DFT results

Crystal  Symmetry  System  Method  Remark  Result  experimental value
zinc metasilicate  C2/m  -  DFT (PBEsol)  -  average Si-site bond length (6 nearest neighbors) 1.811 Å  -
K₂Au₂GeSe₄  Fddd  -  r2SCAN meta-GGA  -  calculated energy band gap 1.70 eV  -
ordered In₀.₂₅Ga₀.₇₅Te₀.₅Se₀.₅  P3m1  -  r2SCAN+D3(BJ)  doubtful: the gap is so narrow that the bands may be inverted  electron band mass 0.07 m₀  -
YSc₂In₂N₅  Imm2  +2% (001) biaxial strain  optB88-vdW  -  electron band mass 0.29 m₀  -
zinc-blende titanium monocarbide  -  -  AM05  -  mean atomic volume 12.8 A^3/atom  TiC (Fm-3m): volume = 10.13 Å³/atom (diffraction)
LaTiTaO₆  Pna2₁  -  PET-OMAD-S+D3(BJ) (machine-learned potential)  -  mean atomic volume 12.5 A^3/atom  -
Cr₂AlB₂  Cmmm  -1% (100) biaxial strain  DFT (PBEsol)  -  N(E) within ~0.2 eV of EF 0.457 states/eV per atom; E_strained − E_unstrained 3.191 meV atom⁻¹; mean biaxial stress (tension positive) -5.549 GPa  -
BTO  Pm3̄m  lattice fixed to that of SrTiO₃  GW (G0W0@LDA)  -  calculated energy band gap 3.23 eV  unstrained BaTiO3 (Pm-3m): band gap = 3.41 eV (thermal gap from high-temperature equilibrium conductivity (above 600 C), conductivity minimum vs PO2)
VMoCo₂Si₂  P4̄m2  6 GPa  DFT (PBEsol)  doubtful  N(E) within ~0.2 eV of EF 0.930 states/eV per atom  -
Ge2ZrNbO6  Pmm2  -  MACE-MPA-0 (machine-learned potential)  without LO-TO splitting  maximum zone-center phonon frequency (no LO-TO splitting) 757 cm-1  -
cobalt monoboride  Pnma  +1.2% strain applied along the [010] axis  DFT (PBE)  -  cell parameter a 5.149 Å; cell parameter along the b axis 3.101 Å; length of lattice vector c 3.912 Å; density 7.416 g/cm³; nearest-neighbor distance averaged over all atoms 1.968 Å; shortest center-to-vertex distance in the Co coordination polyhedron 2.076 Å  CoB (Pnma): a = 5.25, b = 3.042, c = 3.956 Å (powder X-ray diffraction, on the paper's own axes); unstrained CoB (Pnma): density = 7.25 g/cm³ (291 K)
Na₄Au₂CTe  Amm2  -  PW91  -  mean atomic volume 24.6 A^3/atom  -
luzonite-type In₀.₇₅Ga₀.₂₅As  P4̄3m  -  DFT (PBEsol)  -  mean atomic volume 26.8 A^3/atom  -
ordered Ge₀.₂₅Si₀.₇₅O₂  C2  8 GPa  SevenNet-l3i5 (machine-learned potential)  -  lowest zone-center optical phonon frequency (negative if imaginary) 83.58 cm-1  -
SrCdO₂  P4/mmm  -  DFT (PBE)  -  mean atomic volume 15.6 A^3/atom  -
ordered Ga₀.₅Al₀.₅N  Pmn2₁  -  PBE0@PBE  -  calculated lowest direct band-gap energy E_dir 4.943 eV  -
ZrTiN2  P-6m2  +1.5% biaxial strain in the (0001) plane  DFT (PBEsol)  doubtful  average Fermi velocity 4.196 10⁵ m/s  -
Mn2Fe2CoNi3  P4mm  -  DFT (PBEsol)  doubtful  N(E) within ~0.2 eV of EF 1.200 states/eV per atom; degree of spin polarisation around EF 23.80 %; maximum site-projected spin moment 2.386 Bohr magnetons  -
Ti2SiGeO8  Imm2  -1% biaxial strain in the (001) plane  r2SCAN meta-GGA  -  E_strained − E_unstrained 2.723 meV atom⁻¹; mean biaxial stress (tension positive) -4.236 GPa  -
ordered Sn₀.₂₅Ge₀.₃₇₅Si₀.₃₇₅  Cm  -1.2% strain applied along the [100] axis  PET-MAD-S 1.6 (machine-learned potential)  -  mean atomic volume 24.4 A^3/atom  -
Ge₃HfF₁₀  Pmmm  -  AM05  -  mean atomic volume 11.9 A^3/atom  -
Cs₂Y₂S₃O  Pm  -  MACE-MPA-0 (machine-learned potential)  without LO-TO splitting  maximum zone-center phonon frequency (no LO-TO splitting) 367 cm-1  -
KSn₄P₃O₁₂  R3c  -  DFT (PBE)  doubtful: the result may have an error that comes from the set-up or the analysis  electron band mass 3.11 m₀  -
InGa7Sb8  P3m1  -  PET-MAD-S 1.6+D3(BJ) (machine-learned potential)  -  c44 23.13 GPa; Poisson's ratio (Voigt–Reuss–Hill average) 0.259; HV (empirical estimate) 4.341 GPa; isotropic aggregate VP 3.967 km/s; isotropic aggregate VS 2.263 km/s; Debye temperature ΘD from the average sound velocity 243.3 K  -